Computed values

r²SCAN+D3(BJ) run on Cs₂NaCaF₆ (Fm3̄m), pressurized to 6 GPa finished: atomic volume = 16.0 Å³ per atom
PET-OMat-S (machine-learned potential) run on rhombohedral BaBiO₃, uniaxial strain ∥ [0001]: +1.6% (remark: without LO-TO splitting) finished: highest-frequency Γ mode without LO–TO splitting = 456 cm^-1 [lab value: unstrained BaBiO3 (monoclinic distorted perovskite, C2/m): highest zone-centre phonon = 570 cm⁻¹ (Raman scattering)]